Simulation summary

[r2SCAN meta-GGA] C14 Fe2Hf [#194]: density = 11.06 g/cm³, energy above competing phases = 12 meV/atom, cohesive energy = 5.47 eV/atom, states at Fermi level = 0.52 per eV per atom
[DFT (PBE)] beryllium nitride [#167]: net moment = 0.00 μB/atom
[r2SCAN meta-GGA] MgAg3Ga2 [Immm], no spin: density = 7.83 g/cm³, cohesive energy = 2.70 eV/atom, states at Fermi level = 0.28 per eV per atom
[HSE06 hybrid DFT] chalcopyrite ZnSiAs2 [I-42d]: computed band gap = 1.78 eV; vs observed: band gap = 1.7 eV
[r2SCAN meta-GGA] Li3CrH5 [P4/mbm]: volume = 8.1 Å³/atom
[PBEsol, harmonic] AcLuO3 [#74]: lowest optical phonon at Γ (negative if imaginary) by PBEsol = -40 cm⁻¹, highest phonon at Γ without the LO shift by PBEsol = 655 cm⁻¹, lowest phonon among the waves that double the cell (negative if imaginary) by PBEsol = -74 cm⁻¹, most imaginary phonon (negative, or 0 if there is none) by PBEsol = -74 cm⁻¹, top of the phonon spectrum by PBEsol = 656 cm⁻¹
[DFT (PBE)] Mg2LaSi2 [#123]: net moment = 0.00 μB/atom
[r2SCAN meta-GGA] Rb3LuBr6 [R-3c]: electronic permittivity by r2SCAN = 2.73